DFT results

Calculations on monoclinic SnSi7C8 (space group Cm, #8) (under 3 GPa) with optB88-vdW yield a calculated band-gap energy of 1.82 eV.
With PBEsol, we obtain for monoclinic NiCoGeSi (space group P21, #4) ((100)-plane biaxial strain: -1%) a calculated band-gap energy of 0.00 eV.
With mBJ, we obtain for monoclinic Sn5Ge3Si2 (space group Cm, #8) ((001)-plane biaxial strain: +0.5%) (remark: doubtful: so small a gap may close between the k-points) a calculated band-gap energy of 0.08 eV.
Calculations on hexagonal MoWS4 (space group P-6m2, #187) (under biaxial strain of +2.4% in the (0001) plane, other dimensions fixed) with PBE+D3(BJ) yield a calculated band-gap energy of 0.56 eV. In the lab, unstrained MoWS4 (alloy, P63/mmc) shows a band gap of 1.4 eV (photoluminescence at ambient conditions).
Calculations on Sc3InN4 (space group Pmmm) (+3% shear strain between [100] and [010]) with PBEsol yield a calculated band-gap energy of 0.60 eV.
Calculations on rhombohedral CdMgSe2 (space group R3m, #160) (same cell size and shape as MgZnSe2) with HSE06@PBE yield a calculated band-gap energy of 2.40 eV.
Calculations on orthorhombic CdAs (space group Pbca, #61) ((001)-plane biaxial strain: +1.6%) with PBE+D3 (remark: doubtful: the gap is so narrow that the bands may be crossed or inverted) yield a calculated band-gap energy of 0.10 eV.
With PBE, we obtain for HfNi2Si2 (space group I4/mmm) (+2% uniaxial strain along [001]) a calculated band-gap energy of 0.00 eV.
Calculations on tetragonal AlTlSe2 (space group I4/mcm, #140) with HSE06 yield a calculated band-gap energy of 0.80 eV.
Calculations on monoclinic Ta2YLuO8 (space group C2, #5) with PBE0+D3(BJ) yield a calculated band-gap energy of 6.43 eV.
Calculations on KCd4P3 (space group R-3m) (-3% biaxial strain in the (0001) plane) with HSEsol yield a calculated band-gap energy of 0.72 eV.
Calculations on tetragonal Mo3Ta3N4 (space group P4mm, #99) with LAK yield a calculated band-gap energy of 0.00 eV.
Calculations on Si (space group Ia-3) with PBEsol0 yield a calculated band-gap energy of 0.18 eV. Measurements on it find a band gap of 0.03 eV (far-infrared transmission).
Calculations on hexagonal CuCo (space group P-6m2, #187) ((10-10)-plane biaxial strain: +1.6%) with LDA yield a calculated band-gap energy of 0.00 eV.
Calculations on ZrSe2 (space group P42/nmc) with HSE06@PBE yield a calculated band-gap energy of 1.33 eV. As measured, ZrSe2 (P-3m1) has a band gap of 1.18 eV.
Calculations on orthorhombic Al2BiLaO6 (space group Imm2, #44) with HSE06@PBE yield a calculated band-gap energy of 4.81 eV.
Calculations on an isolated sheet of gallium(II) selenide (GaSe) (strained +1.6% along both in-plane axes) with PBE yield a calculated band-gap energy of 1.78 eV.
With LDA, we obtain for monoclinic SnSSe (space group Cm, #8) (Cm-type order, 42% pairs of dissimilar atoms) a calculated band-gap energy of 0.54 eV. Experiment gives SnSSe (alloy, P-3m1) a band gap of 1.59 eV (nanostructure, diffuse reflectance).
Calculations on monoclinic ZnMg7O8 (space group P2/m, #10) ((010)-plane biaxial strain: +1.5%) with PW91 yield a calculated band-gap energy of 3.46 eV.
With HSE06, we obtain for an isolated sheet of antimony(III) selenide (Sb2Se3) (strained +2% along both in-plane axes) a calculated band-gap energy of 1.13 eV.
Calculations on MgCdHgSe3 (space group P3m1) with HSE06 yield a calculated band-gap energy of 1.18 eV.
With PBE, we obtain for tetragonal TaTiO4 (space group I41md, #109) a calculated band-gap energy of 0.00 eV.
With HSE06@PBE, we obtain for hexagonal SiCO4 (space group P63mc, #186) a calculated band-gap energy of 7.55 eV.
With PBEsol, we obtain for cubic CdHgSb (space group F-43m, #216) (same cell size and shape as AgCdSb) a calculated band-gap energy of 0.00 eV.
Calculations on PbBrI (space group P3m1) (+1.6% biaxial strain in the (0001) plane) with GW (G0W0 from PBE) yield a calculated band-gap energy of 3.33 eV.
With PBE, we obtain for rhombohedral HgPbS2 (space group R-3m, #166) (remark: doubtful: the gap is so narrow that the bands may be crossed or inverted) a calculated band-gap energy of 0.12 eV.
Calculations on tetragonal Zr3Pb2CaO9 (space group P4mm, #99) ((001)-plane biaxial strain: -1%) with HSE06 yield a calculated band-gap energy of 3.69 eV.
Calculations on Ge4Si (space group C2/m) (+0.8% biaxial strain in the (100) plane) with revPBE yield a calculated band-gap energy of 0.21 eV. In experiments on unstrained Ge0.8Si0.2 (diamond, random alloy, Fd-3m), the band gap is 0.85 eV (300 K).
With HSE06@PBE, we obtain for a sheet of Sn2SSe3 a calculated band-gap energy of 1.45 eV.
Calculations on monoclinic LuLa3O6 (space group Cm, #8) with HSE06@PBE yield a calculated band-gap energy of 5.79 eV.
With HSE06, we obtain for rhombohedral SnTiCd2O6 (space group R3, #146) ((0001)-plane biaxial strain: -1%) a calculated band-gap energy of 3.84 eV.
Calculations on magnesia (MgO) with GW (G0W0 from PBE) yield a calculated band-gap energy of 7.35 eV. Measurements on it find a band gap of 7.8 eV (magnesia).